DFT results

Q: What does HSE06 give for CaThTa2O8 [C2]?
A: The theoretical band gap is 5.81 eV.

Experiment gives Li2ZrTeO6 (R3) a band gap of 4.06 eV.
Q: What does r²SCAN give for Li2ZrTeO6 [R3]?
A: The theoretical band gap is 3.74 eV.

Task: estimate the HSE06 result for RbF3 [Pnnm].
Answer: theoretical band gap 4.40 eV

Task: estimate the HSE06 result for Cs2LaLuS4 [P-3m1].
Answer: theoretical band gap 3.10 eV

Q: What does r²SCAN give for RbLa2CuSe4 [Cmcm]?
A: The theoretical band gap is 1.25 eV.

Q: What does G0W0 with spin-orbit coupling give for Li3AuS2 [Ibam]?
A: The theoretical band gap is 3.11 eV.

Q: What does PBEsol give for Y3Al [Pm-3m]?
A: The theoretical band gap is 0.00 eV.

Q: What does r²SCAN give for ThRu2P2 [I4/mmm]?
A: The theoretical band gap is 0.00 eV.

Q: What does DD-r²SCANH with spin-orbit coupling give for Rb2SnBr6 [P-3m1]?
A: The theoretical band gap is 3.50 eV.

Q: What does HSE06 give for Sr2ScO3Cl [I4mm]?
A: The theoretical band gap is 5.31 eV.

Q: What does DD-RSH-CAM with spin-orbit coupling give for LiBaInAs2 [I-4m2]?
A: The theoretical band gap is 0.88 eV.

Q: What does HSE06 give for HgAlF4 [C2/m]?
A: The theoretical band gap is 4.48 eV.

Q: What does HSE06 give for BaIn2Br4 [Pmmn]?
A: The theoretical band gap is 1.97 eV.

In the lab, SrZnSnSe4 (orthorhombic) shows a band gap of 2.14 eV.
Q: What does an optimally tuned hybrid with spin-orbit coupling give for SrZnSnSe4 [Ama2]?
A: The theoretical band gap is 3.04 eV.

Task: estimate the HSE06 with spin-orbit coupling result for GaAsBr [P-3m1].
Answer: theoretical band gap 0.95 eV

Task: estimate the HSE06 result for Ba2CaF6 [P-62m].
Answer: theoretical band gap 8.14 eV

Q: What does r²SCAN give for BaTa2Nb2O6 [P4/mmm]?
A: The theoretical band gap is 0.00 eV.

Q: What does HSE06 give for monoclinic CuF2 [P21/c]?
A: The theoretical band gap is 4.66 eV.

In the lab, CaCuP (hexagonal, planar Cu-P sheets, P63/mmc) shows a band gap of 0.9 eV (film, optical transmission and reflection).
Q: What does DD-r²SCANH with spin-orbit coupling give for CaCuP [P63/mmc]?
A: The theoretical band gap is 0.53 eV.

Q: What does G0W0 with spin-orbit coupling give for Tl2BeF4 [P3]?
A: The theoretical band gap is 5.21 eV.

In the lab, InSe (R3m) shows a band gap of 1.26 eV (300 K, Photoluminescence).
Q: What does HSE06+D3 give for InSe [R3m]?
A: The theoretical band gap is 1.13 eV.

Q: What does r²SCAN give for LiMg3In2 [P-62m]?
A: The theoretical band gap is 0.00 eV.

Q: What does r²SCAN give for Mg4B6O13 [I-43m]?
A: The theoretical band gap is 5.57 eV.

Task: estimate the HSE06 result for anti-Ruddlesden-Popper Ca4P2O.
Answer: theoretical band gap 2.04 eV

Q: What does r²SCAN+rVV10 give for Pd5GaI2 [I4/mmm]?
A: The theoretical band gap is 0.00 eV.

When CuGaS2 (I-42d) is measured, the band gap is 2.5 eV (10 K, free-exciton photoluminescence).
Task: estimate the r²SCAN result for CuAu-ordered CuGaS2 [P-4m2].
Answer: theoretical band gap 0.87 eV

Task: estimate the HSE06 result for Li2SiS3 [Cmc21].
Answer: theoretical band gap 4.14 eV

Q: What does HSE06 give for NaTaN2 [R-3m]?
A: The theoretical band gap is 2.24 eV.

Task: estimate the PBEsol result for Hf6PbBi [Pm-3].
Answer: theoretical band gap 0.00 eV

Task: estimate the HSE06+D3 result for NaZnAs [Pnma].
Answer: theoretical band gap 1.44 eV

Q: What does HSE06 give for CsInBr2Cl [I4/mmm]?
A: The theoretical band gap is 1.36 eV.

Q: What does r²SCAN give for CoBeAl [P4/nmm]?
A: The theoretical band gap is 0.00 eV.